Calculated properties

Within PBE, GeTi2O6 in C2 (constrained to the HfTi2O6 lattice) is found to have a computed bandgap energy of 3.1 eV.
Within PBEsol, ReMoS6 in P4/m (at 6 GPa) is found to have a cell parameter a of 5.867 angstrom, a c of 4.500 angstrom, a calculated density of 5.087 g cm⁻³, an average nearest-neighbor distance of 2.161 angstrom, a minimum first-shell coordination distance d_min of Mo of 2.250 angstrom and a distance from molybdenum to the furthest atom in its first coordination sphere of 2.317 angstrom.
SiSn in Fm-3m was studied in LDA, where its E − E(Pmma) equals -60.82 meV atom⁻¹.
Within vdW-DF-cx, ZnMgO2 in Pm (+2% (010) biaxial strain, out-of-plane dimension fixed) is found to have a directionally averaged hole effective mass (harmonic mean) of 0.879 m_e.
Within PBE+D3(BJ), MoAsF in R3m (uniaxial [1-100] strain of +2.25%) is found to have a strain energy Es of 4.155 meV atom⁻¹ and a σ (uniaxial, tension positive) of 3.835 GPa.
Co4PtFe3 in P4/mmm was studied in EAM (force field), where its minimum optical phonon frequency ω_min at the Γ point (imaginary modes negative) equals 81.17 cm⁻¹.
Al2GaInN4 in P3m1 (uniaxial [0001] strain of +1%) was studied in PBE (remark: without LO-TO splitting), where its top zone-centre optical mode equals 773 cm⁻¹.
Within SevenNet-l3i5 (machine-learned potential), NbBiN2Cl2 in Cmmm is found to have a minimum optical phonon frequency ω_min at the Γ point (imaginary modes negative) of -253.8 cm⁻¹.
Within PET-OMat-S (machine-learned potential), Ti4BNS2 in P-3m1 is found to have a volume of 13 A^3/atom.
Within PBE, SnNi3 in Fm-3m is found to have a DOS within ~0.2 eV of EF of 0.727 states/eV per atom and a Fermi-surface average of vF of 4.559 10⁵ m/s.
SnSi4Ge5 in Cm (uniaxial [001] strain of +2.4%) was studied in HSE06 (remark: doubtful: the k-points may have missed a band edge, or a crossing of bands), where its computed bandgap energy equals 0.9 eV.
Au2GePSb in Amm2 was studied in PBEsol, where its volume equals 22 A^3/atom.
An atomically thin sheet of BiSbSeTe2 (biaxially strained in plane by +1%) was studied in PBEsol, where its average nearest-neighbor distance equals 2.971 angstrom, its thickness excluding van der Waals radii equals 7.221 angstrom, its minimum first-shell coordination distance d_min of Te equals 2.988 angstrom and its distance from tellurium to the furthest atom in its first coordination sphere equals 3.226 angstrom.
CdTeMoO6 in P-421m was studied in PBE+D3(BJ), where its total (electronic + ionic) dielectric constant equals 23.
PbSnO2 in Cmc2_1 ((001)-plane biaxial strain: +4.5%) was studied in GW (G0W0@PBE), where its computed bandgap energy equals 1.8 eV.
Within PBE, Fe2TaZr3B in Fd-3m is found to have a ΔEf of -0.2 eV per atom.
Within PBEsol, ZnCd2Te3 in Cm (chemically ordered, Cm) is found to have an electron effective mass m* of 0.06 m_e.
Within PBEsol, CoFeB2 in Pmn2_1 ((001)-plane biaxial strain: +2%) is found to have a distance from boron to the furthest atom in its first coordination sphere of 1.829 angstrom and a lattice strain Δd/d0 of the (001) planes of -1.549 %.
Pt3Cs2S2Se2 in Fmm2 ((001)-plane biaxial strain: +2%) was studied in PBEsol, where its directionally averaged hole effective mass (harmonic mean) equals 0.922 m_e, its strain energy Es equals 5.486 meV atom⁻¹ and its average in-plane stress (tensile positive) equals 1.619 GPa.
WK2O4 in C2/m was studied in r2SCANh, where its computed smallest direct gap equals 6.220 eV.
Within GLLB-SC, YGa4InN6 in P3m1 (-1.5% (0001) biaxial strain, out-of-plane dimension fixed) is found to have a computed bandgap energy of 1.7 eV.
Within LAK, Zn3Cd3MgSe7 in R3m is found to have a computed smallest direct gap of 1.799 eV.
Co2Mn2ZrCa in Imm2 ((001)-plane biaxial strain: +2%) was studied in LDA, where its DOS within ~0.2 eV of EF equals 1.106 states/eV per atom, its spin polarization near the Fermi level equals -4.78 % and its largest local magnetic moment (spin contribution) equals 1.849 Bohr magnetons.
GeZr3O8 in I4/mmm was studied in MACE-MPA-0 (machine-learned potential), where its ΔEf equals -2.9 eV per atom.
Laves phase Bi2K was studied in PBEsol, where its calculated density equals 7.194 g cm⁻³, its average nearest-neighbor distance equals 3.533 angstrom, its cell parameter a equals 9.450 angstrom and its average K-site bond length (16 nearest neighbors) equals 3.961 angstrom. Experiment gives Bi2K (Fd-3m) a = 9.52 Å (cF24).
CsCl-type GaNi was studied in PBE, where its volume equals 13 A^3/atom. In experiments on it, the volume is 12.09 Å³/atom (diffraction).
Al2In3P5 in R3m ((0001)-plane biaxial strain: +2.4%) was studied in PBE, where its cell parameter a equals 4.179 angstrom, its c equals 49.46 angstrom, its calculated density equals 3.685 g cm⁻³, its average nearest-neighbor distance equals 2.477 angstrom, its minimum first-shell coordination distance d_min of In equals 2.568 angstrom and its distance from indium to the furthest atom in its first coordination sphere equals 2.591 angstrom.
AgNiCo2 in I4/mmm was studied in AM05, where its total magnetic moment per atom equals 1.0 μ_B/atom.
Within r2SCAN, ZnCdSe2 in P3m1 (at 2 GPa) (remark: without LO-TO splitting) is found to have a top zone-centre optical mode of 220 cm⁻¹.
HfCrTiN3 in Imm2 was studied in PBE, where its ΔEf equals -1.3 eV per atom.
Within PBEsol, AlInCu2O4 in R-3m is found to have a cell parameter a of 3.062 angstrom, a c of 34.56 angstrom, a calculated density of 5.912 g cm⁻³, an average nearest-neighbor distance of 1.891 angstrom, a minimum first-shell coordination distance d_min of Cu of 1.834 angstrom and a distance from copper to the furthest atom in its first coordination sphere of 1.841 angstrom.
delta′-Ti2N ((100)-plane biaxial strain: -0.5%) was studied in PBE, where its DOS within ~0.2 eV of EF equals 0.431 states/eV per atom, its strain energy Es equals 0.744 meV atom⁻¹ and its average in-plane stress (tensile positive) equals -1.810 GPa.